Calculated properties

Formula  Symmetry  measured  Method  Remark  Volume [A^3/atom]
monoclinic Bi8Te9S3  No. 6  -  r²SCAN+D3(BJ)  -  33.4
ilmenite-type ZnSnO3  No. 148  -  rigid-ion Morse (force field)  -  11.2
orthorhombic rubidium magnesium mercury arsenide (RbMg2Hg2As3)  No. 47  -  PET-MAD-S 1.6 (machine-learned potential)  -  26.3
HfGeO4  I41/amd  HfGeO4 (I41/a): volume = 10.34 Å³/atom (diffraction)  revTPSS  -  11.6
Ba3SiS3O2  Cmm2  -  r²SCAN+D3(BJ)  -  25.3
tetragonal intermetallic Mg4HfZrPb2  No. 123  -  HSE  -  21.8
NiSn2  I4/mcm  -  GGA-PBEsol  -  18.5
DySI  Pmmn  -  PET-OMat-S+D3(BJ) (machine-learned potential)  not the ground state  33.0
cubic barium calcium yttrium oxide (BaCaY4O8)  No. 216  -  GGA-PBEsol  -  16.4
tetragonal intermetallic ScTiAg4  No. 123  -  SevenNet-l3i5 (machine-learned potential)  -  18.3
tetragonal silver oxide (AgO)  No. 131  AgO (C2/c): volume = 13.33 Å³/atom (diffraction)  HSE  -  14.6
Heusler ScAu2Al  -  -  r²SCAN+D3(BJ)  -  17.2
monoclinic potassium rhodium sulfide (KRhS2)  No. 12  -  HSE  -  20.1
chalcopyrite BeSiAs2  No. 122  -  GAM  -  19.6
MoPtPd  Imm2  -  GGA-PBEsol  -  14.7
orthorhombic CaO4Cl2  No. 68  volume = 14.84 Å³/atom (293 K, diffraction)  rVV10  -  14.6